Computed values

- titanite (calcium titanium silicate) (C2/c): revPBE+D3 isotropic shear modulus 67.4 GPa, isotropic Young's modulus 172 GPa, isotropic Poisson's ratio 0.275, elastic constant C11 202 GPa, elastic constant C12 74.7 GPa, elastic constant C13 60.5 GPa
- rock-salt LaS (Fm-3m), on the r2SCAN+rVV10 structure: RPA bulk modulus 94 GPa [observed: bulk modulus 89 GPa (powder, synchrotron X-ray diffraction in a diamond anvil cell)]
- gallium nitride (GaN): HSE volume 11 Å³ per atom [observed: volume 11.52 Å³/atom (diffraction)]
- K2Zn(CN)4 (Fd-3m): GGA-PBEsol volume 22 Å³ per atom [observed: volume 22.41 Å³/atom (diffraction)]
- marcasite-type chromium diantimonide: AM05 volume 22 Å³ per atom [observed: volume 22.59 Å³/atom (diffraction)]
- scandium chloride (ScCl$_{3}$) (R$\bar{3}$): r2SCAN+D4 calculated band gap 4.2 eV
- CuAl2-type Zr$_{2}$Ni: GGA-PBE formation energy -0.3 eV per atom [observed: formation enthalpy -93.5 kJ/mol, or -0.323 eV per atom (by direct synthesis calorimetry)]
- antifluorite magnesium germanide (Fm$\bar{3}$m): PBE0 elastic constant C33 121 GPa, elastic constant C44 47.4 GPa, elastic constant C66 47.4 GPa [observed: C44 47 GPa (single crystal, 298 K, adiabatic)]
- Cs$_{2}$AgVS$_{4}$ (Fddd): GGA-PBEsol lattice constant a 5.720 Å, lattice constant b 13.947 Å, lattice constant c 23.974 Å [observed: a = 5.846, b = 13.943, c = 24.241 Å (diffraction, on the paper's own axes)]
- layered LiCoO2 (R-3m): GGA-PBEsol lattice constant a 2.816 Å, lattice constant c 13.799 Å [observed: a = 2.817, c = 14.045 Å (layered rhombohedral)]
- GdFeO3-type YTiO$_{3}$: PBE+D3 bulk modulus 192 GPa [observed: bulk modulus 163 GPa (GdFeO3-type perovskite, isothermal, from high-pressure compression)]
- Ba2GaSe4 (P21/c), on the r2SCAN+rVV10 structure: CAM-B3LYP calculated least direct gap 4.68 eV [observed: band gap 1.63 eV (UV/vis/NIR diffuse reflectance)]